Computed values

DFT-r2SCAN gives D03 WTa3 (Fm-3m, No. 225) a cell volume per atom of 17 Å³/atom.
PET-OMAD-S (machine-learned potential) gives monoclinic InGa2Al2Sb5 (Cm, No. 8) a cell volume per atom of 30 Å³/atom.
DFT-PBEsol gives tetragonal Sc3AlAs4S16 (I-4, No. 82) a cell volume per atom of 24 Å³/atom.
DFT-PBEsol predicts that tetragonal BaPtSi3 (I4mm, No. 107) has a cell volume per atom of 19 Å³/atom.
DFT-PBEsol gives orthorhombic Sc3CoAg2 (Cmmm, No. 65) a cell volume per atom of 18 Å³/atom.
CHGNet 0.3.0 (machine-learned potential) predicts that monoclinic CaFeO2Br (C2/m, No. 12) has a cell volume per atom of 18 Å³/atom.
DFT-r2SCAN gives tetragonal Zn2CdInGa2 (P4mm, No. 99) a cell volume per atom of 19 Å³/atom.
DFT-PBEsol predicts that RhNi2Pt2 (C2/m) has a cell volume per atom of 13 Å³/atom.
DFT-PBEsol gives SnO2 (P6222) a cell volume per atom of 23 Å³/atom. In the lab, SnO2 (P42/mnm) shows a volume of 11.92 Å³/atom (diffraction).
DFT-HSE06 predicts that Zr4NiGa (P4/mcc) has a cell volume per atom of 19 Å³/atom.
r2SCAN+D3(BJ) gives orthorhombic RbBeF3 (P2_12_12_1, No. 19) a cell volume per atom of 16 Å³/atom.
DFT-r2SCAN gives SrIn5 (P6/mmm) a cell volume per atom of 28 Å³/atom.